First-principles data

| formula | space group | system | experimental value | theory | remark | result |
|---|---|---|---|---|---|---|
| NbW2Mo | P2/m | - | - | SCAN | - | DOS within ~0.4 eV of E_F 0.410 states/eV per atom |
| LaYV2O6 | Pmn21 | - | - | DFT (PBEsol) | - | DOS within ~0.4 eV of E_F 0.483 states/eV per atom; spin polarisation near the Fermi level 94.11 %; maximum spin magnetic moment on a single atom 1.747 μB |
| TaSiC2 | P3m1 | - | - | DFT (PBEsol) | - | DOS within ~0.4 eV of E_F 0.323 states/eV per atom |
| RuNb3O8 | R-3 | - | - | DFT (r2SCAN) | doubtful: the average over energy may be far from the value at the Fermi level itself, and can even change the other way | DOS within ~0.4 eV of E_F 0.537 states/eV per atom |
| RuH3 | R-3c | - | - | revPBE | - | DOS within ~0.4 eV of E_F 0.479 states/eV per atom; spin polarisation near the Fermi level -14.28 %; maximum spin magnetic moment on a single atom 0.336 μB |
| Ta2WCo9 | R3m | +1.5% uniaxial strain along [11-20], other dimensions held | - | DFT (PBEsol) | - | DOS within ~0.4 eV of E_F 0.996 states/eV per atom; strain energy 3.686 meV per atom; axial stress under uniaxial loading (tensile positive) 6.930 GPa |
| Co2Ni3Si10 | C2/m | +1% biaxial strain in the (001) plane | - | DFT (PBE) | - | DOS within ~0.4 eV of E_F 0.193 states/eV per atom; strain energy 2.020 meV per atom; average in-plane stress (tensile positive) 2.351 GPa |
| Zr3Mo4CrN8 | P3m1 | -0.8% uniaxial strain along [0001] | - | DFT (PBEsol) | doubtful | DOS within ~0.4 eV of E_F 0.501 states/eV per atom; strain energy 1.212 meV per atom; axial stress under uniaxial loading (tensile positive) -4.718 GPa |
| NbPBr | P-6m2 | -1.5% biaxial strain in the (0001) plane, other dimensions held | - | DFT-LDA | - | DOS within ~0.4 eV of E_F 0.647 states/eV per atom |
| VSn4S9Se | P3m1 | - | - | PBE+D3(BJ) | - | DOS within ~0.4 eV of E_F 0.188 states/eV per atom; spin polarisation near the Fermi level 77.18 %; maximum spin magnetic moment on a single atom 1.230 μB |
| iron orthosilicate spinel | - | - | Fe2SiO4 (Pnma): ordered moment = 4.4 μB (single crystal, for Fe, single-crystal neutron diffraction) | DFT (PBE) | - | DOS within ~0.4 eV of E_F 0.420 states/eV per atom; spin polarisation near the Fermi level -99.98 %; maximum spin magnetic moment on a single atom 3.441 μB |
| CsFe2SiAs | I4mm | no spin | - | optB88-vdW | - | DOS within ~0.4 eV of E_F 1.020 states/eV per atom |
| GeSi3C3Sn | P3m1 | at 4 GPa | - | rev-vdW-DF2 | - | DOS within ~0.4 eV of E_F 0.161 states/eV per atom |
| ZrTi7Si8 | Amm2 | -0.8% biaxial strain in the (100) plane | - | DFT (PBEsol) | - | DOS within ~0.4 eV of E_F 0.585 states/eV per atom; strain energy 1.145 meV per atom; average in-plane stress (tensile positive) -1.563 GPa |
| AgNiO2 (silver nickelate) | P63/mmc | - | AgNiO2 (2H hexagonal, charge-ordered sqrt3 x sqrt3 cell, P6322): ordered moment = 1.522 μB (for Ni, 4 K, neutron powder diffraction) | DFT (PBE) | - | DOS within ~0.4 eV of E_F 0.487 states/eV per atom; spin polarisation near the Fermi level 69.23 %; maximum spin magnetic moment on a single atom 0.721 μB |
| HfZrNb2S8 | P2/m | - | - | BLYP | - | DOS within ~0.4 eV of E_F 0.670 states/eV per atom |
| CrTi5ZrN7 | I4mm | +3.6% shear strain between [001] and [100] | - | DFT (r2SCAN) | - | DOS within ~0.4 eV of E_F 0.394 states/eV per atom; spin polarisation near the Fermi level 1.18 %; maximum spin magnetic moment on a single atom 2.247 μB |
| Mo4Se3Te5 | Pm | - | - | r2SCAN+rVV10 | doubtful: the average over energy may be far from the value at the Fermi level itself, and can even change the other way | DOS within ~0.4 eV of E_F 0.285 states/eV per atom |
| MnGa4 | Im-3m | +3.6% biaxial strain in the (001) plane | unstrained MnGa4 (cubic PtHg4 type, Im-3m): ordered moment = 0.8 μB (for Mn, 1.5 K, neutron powder diffraction) | RPBE | - | DOS within ~0.4 eV of E_F 0.346 states/eV per atom; maximum spin magnetic moment on a single atom 1.432 μB |
| Ru2PtAg | P3m1 | +3% biaxial strain in the (0001) plane, other dimensions held | - | DFT (r2SCAN) | - | DOS within ~0.4 eV of E_F 0.729 states/eV per atom; average in-plane stress (tensile positive) 14.58 GPa |
| NbCr3C4 | C2/m | no spin | - | rev-vdW-DF2 | - | DOS within ~0.4 eV of E_F 0.910 states/eV per atom |
| HfNb2TiO8 | Cmm2 | - | - | LAK | doubtful: the average over energy may be far from the value at the Fermi level itself, and can even change the other way | DOS within ~0.4 eV of E_F 0.352 states/eV per atom |
| CoSe (cobalt(II) selenide) | Cmcm | +1% biaxial strain in the (001) plane | - | DFT (PBE) | - | DOS within ~0.4 eV of E_F 0.932 states/eV per atom; maximum spin magnetic moment on a single atom 0.889 μB; strain energy 1.240 meV per atom; average in-plane stress (tensile positive) 1.609 GPa |
| RuCoPt2Si8 | P4mm | - | - | PW91 | - | DOS within ~0.4 eV of E_F 0.293 states/eV per atom |
| vesignieite BaH2Cu3V2O10 | C2/m | +2% biaxial strain in the (010) plane, other dimensions held | - | DFT (PBEsol) | - | DOS within ~0.4 eV of E_F 0.398 states/eV per atom; strain energy 5.895 meV per atom; average in-plane stress (tensile positive) 4.197 GPa |
| Ge8Si7C | Cm | -2.4% uniaxial strain along [001], other dimensions held | - | DFT (r2SCAN) | - | DOS within ~0.4 eV of E_F 0.067 states/eV per atom |
| Sn6C5Ge | P3m1 | at 4 GPa | - | DFT (PBEsol) | - | DOS within ~0.4 eV of E_F 0.157 states/eV per atom |
| Hf3Ti2NbN6 | Amm2 | +1.12% shear strain between [001] and [010] | - | DFT (PBE) | - | DOS within ~0.4 eV of E_F 0.353 states/eV per atom; strain energy 0.767 meV per atom; shear stress τ 2.006 GPa |
| TaNbAl10 | P312 | - | - | DFT (PBE) | doubtful | DOS within ~0.4 eV of E_F 0.489 states/eV per atom |
| Zr3TiN2 | Amm2 | - | - | DFT (PBE) | - | DOS within ~0.4 eV of E_F 0.532 states/eV per atom |
| NaLaVO4 | I4mm | no spin | - | revPBE | doubtful | DOS within ~0.4 eV of E_F 0.470 states/eV per atom |
| MoReS2Te2 | Pmn21 | - | - | rev-vdW-DF2 | - | DOS within ~0.4 eV of E_F 0.333 states/eV per atom |